Simulation summary

With HSE03, we obtain for VMo₅ intermetallic (Cmmm) a density of states within about 0.2 eV of the Fermi energy of 0.462 states/eV per atom. Experiment gives BaAuSn3 (I4mm) a volume of 27.75 Å³/atom (293 K, diffraction). Calculations on BaAuSn3 (I4mm) with WC yield a cell volume per atom of 27.9 A^3/atom. Calculations on Ba4AsSe2Br (P2/m) with DFT-LDA (remark: doubtful: it includes the strain energy of another functional's geometry) yield a heat of formation of -1.86 eV/atom. Calculations on K₂AgSbO₄ (I-4) (+2% (001) biaxial strain) with DFT-LDA yield a cell volume per atom of 17.4 A^3/atom. Calculations on BiCuSeO (P4/nmm) (+1.5% equibiaxial strain in (001), other strain components zero) with HSE06 hybrid DFT yield a computed direct band gap of 1.147 eV. With MACE-MPA-0 (machine-learned potential), we obtain for Cu₂SnSSe₂ (Cmc2₁) a heat of formation of -0.29 eV/atom. Calculations on Al₂Ga₂N₂PAs (Fmm2) with SevenNet-l3i5 (machine-learned potential) yield a cell volume per atom of 15.8 A^3/atom. Calculations on MgCrO4 (P21/c) (on the lattice of MgMoO4) with HSE06 hybrid DFT yield a mean nearest-neighbour distance of 1.701 Å and a mean bond length between the Cr site and its 4 nearest neighbours of 1.635 Å.